PBEsol predicts that the (010) surface plane of 2-manganese tetraphosphide (film thickness 21.4 Å) (remark: doubtful) has an E_surf of 1.10 J m⁻².
PBEsol predicts that the (010) surface plane of TiTaAl6 (#12) (film thickness 9.5 Å) has an E_vac − E_F of 4.42 eV.
r2SCAN gives ordered Hf0.25Ti0.75Si2 (#5) an electronic density of states near the Fermi level (within about 0.4 eV) of 0.257 states/eV per atom.
HSE06@PBE predicts that a 2D sheet of MoSSe (#8) (number of layers: 2) has an electron affinity of 3.78 eV.
HSE06 predicts that a (100)-oriented film of Sr4As2O (about 7 Å thick, orientation given in the ordered crystal's axes, with calcium in place of the outermost strontium) (remark: doubtful: the step to a band edge, which was taken from another method's bands, may not hold here) has an E_vac − E_F of 3.12 eV.
r2SCAN+rVV10 predicts that a neutral Ti-on-Hf antisite defect (Ti_{Hf}) in Hf2TiC3 (#164) (24-atom supercell) has an electronic density of states near the Fermi level (within about 0.4 eV) of 0.131 states/eV per atom.
r2SCAN gives the (110) surface plane of thorium (#225) (film thickness 5.3 Å) an E_vac − E_F of 3.01 eV. In experiments on Th (Fm-3m), the work function is 3.35 eV (Richardson T^2 equation, thermionic emission).
LDA predicts that a 2D sheet of HfSSe (#156) (1 ML) (remark: doubtful) has an IP of 5.97 eV.
PBEsol predicts that the (11-20) surface of In4AlAs2Sb3 (R3m) (6.8 Å film) (remark: doubtful: it includes the strain energy of another functional's geometry) has an E_surf of 0.49 J m⁻².
SevenNet-0 (machine-learned potential) predicts that Ag2Al5 (#166) has a formation energy of 0.00 eV/atom.
PBEsol gives ordered Mg0.5Hg0.5Se0.5Te0.5 (#160) a c44 of 10.62 GPa, a Poisson's ratio (Voigt–Reuss–Hill average) of 0.364, a longitudinal wave velocity of the polycrystalline aggregate of 3.206 km s⁻¹, an isotropic aggregate V_S of 1.481 km s⁻¹ and a Debye temperature from elastic constants of 158.4 K.
LDA predicts that KYAl8 (#12) has a K_0 of 64 GPa.
r2SCAN predicts that ordered YSc2.5In0.5N4 (#21) has a formation energy of -1.83 eV/atom.
PBEsol+U gives the (0001) surface plane of corundum divanadium trioxide (film thickness 9.5 Å) (remark: doubtful: the run may have ended in a false, metastable or unconverged electronic or spin state) an electronic density of states near the Fermi level (within about 0.2 eV) of 0.428 states/eV per atom, a near-E_F spin polarization of 99.27 % and a maximum spin magnetic moment on a single atom of 1.932 Bohr magnetons.
HSE06@PBE predicts that a neutral vacant O site (Va_{O}) (6-fold site) in hexagonal lanthanum sesquioxide (#164) (30-atom supercell) has a theoretical largest energy gap near the Fermi level of 4.041 eV and a theoretical highest occupied to lowest unoccupied eigenvalue gap of 1.141 eV. Experimentally, undoped La2O3 (P-3m1) has a band gap of 5.5 eV (optical edge).
RPBE predicts that the (010) surface plane of GeSiN2O (#8) (film thickness 4.5 Å) (remark: doubtful: it includes the strain energy of another functional's geometry) has an E_surf of 1.83 J m⁻².
RPBE predicts that ordered Ge0.5Si0.5O2 (#5) (remark: doubtful: it includes the strain energy of another functional's geometry) has a formation energy of -1.84 eV/atom.
PBEsol predicts that MgZn4O5 (Imm2) has a K_0 of 140 GPa.
PET-MAD-S 1.6 (machine-learned potential) predicts that the (010) surface of WPdSi (Pnma) (5.5 Å film) has an E_surf of 2.12 J m⁻².
r2SCAN gives the (11-20) surface of SrZrO2 (R3m) (7.3 Å film) a mean nearest-neighbour distance of 2.099 Å, a film thickness (nucleus to nucleus) of 5.877 Å and a minimum interatomic distance of 1.934 Å.
LAK gives a neutral vacant Ge site (Va_{Ge}) in SrPd2Ge2 (#139) (25-atom supercell) an electronic density of states near the Fermi level (within about 0.4 eV) of 0.487 states/eV per atom.
PBE predicts that a neutral vacant O site (Va_{O}) in CaSc2CO2 (#139) (30-atom supercell) has an average outward breathing displacement of the defect's nearest neighbours of 0.037 Å and a largest displacement of a host atom of 0.055 Å.
HSE03 predicts that a 2D sheet of Sn3Se3S2O has an electron affinity of 4.78 eV.
PBEsol gives Ge3C (#156) a cell length a of 3.603 Å and a lattice parameter c of 12.21 Å.